r²SCAN predicts that BiNb3 in Pm-3n, no. 223 (remark: without LO-TO splitting) has a highest Γ-point phonon frequency of 211 cm^-1. r²SCAN gives BiAgPb in P6_3mc, no. 186 (with the lattice vectors of CdAgBi) (remark: without LO-TO splitting) a highest Γ-point phonon frequency of 142 cm^-1. GGA-PBEsol predicts that c-BN ([110], [001] shear strain component = +0.75%) (remark: without LO-TO splitting) has a highest Γ-point phonon frequency of 1057 cm^-1. In the lab, unstrained BN (zinc blende (cubic), F-43m) shows a highest zone-centre phonon of 1056 cm⁻¹ (Raman scattering). HSE06 predicts that Co2LaMgP2 in P-3m1, no. 164 (remark: without LO-TO splitting) has a highest Γ-point phonon frequency of 410 cm^-1. HSE12s gives matlockite-type BaFCl in P4/nmm, no. 129 ([001], [110] shear strain component = +1.2%) (remark: without LO-TO splitting) a highest Γ-point phonon frequency of 284 cm^-1. HSE06 predicts that B4N2AsP in Pm, no. 6 (at 3 gigapascals) (remark: without LO-TO splitting) has a highest Γ-point phonon frequency of 1059 cm^-1. GGA-PBEsol predicts that Al2La2Se in R-3m, no. 166 (remark: without LO-TO splitting) has a highest Γ-point phonon frequency of 405 cm^-1. MACE-MPA-0 (machine-learned potential) predicts that NbNiCu in I4mm (remark: without LO-TO splitting) has a highest Γ-point phonon frequency of 227 cm^-1. r²SCAN gives CuAgSb in F-43m, no. 216 (-4.5% (001) biaxial strain, out-of-plane dimension fixed) (remark: without LO-TO splitting) a highest Γ-point phonon frequency of 218 cm^-1. GGA-PBEsol predicts that Ga3Pb3Ge2SbO14 in P321, no. 150 (remark: without LO-TO splitting) has a highest Γ-point phonon frequency of 803 cm^-1. GGA-PBEsol gives Cd3BeSeTe3 in Pmm2 (on the lattice of Hg3BeSeTe3) (remark: without LO-TO splitting) a highest Γ-point phonon frequency of 441 cm^-1. HSE06 gives CaIn2SnO6 in R3 (at 12 GPa) (remark: without LO-TO splitting) a highest Γ-point phonon frequency of 686 cm^-1. r²SCAN predicts that AlAu2Y in Fm-3m, no. 225 (with the lattice vectors of YAu2In) (remark: without LO-TO splitting) has a highest Γ-point phonon frequency of 164 cm^-1. GGA-PBEsol predicts that IrAlCu2 in P4mm (remark: without LO-TO splitting) has a highest Γ-point phonon frequency of 345 cm^-1. PET-MAD-S 1.6 (machine-learned potential) gives In3CuLu in I4mm, no. 107 (remark: without LO-TO splitting) a highest Γ-point phonon frequency of 259 cm^-1. r²SCAN gives Ga6PAs2Sb3 in P3m1 (remark: without LO-TO splitting) a highest Γ-point phonon frequency of 352 cm^-1.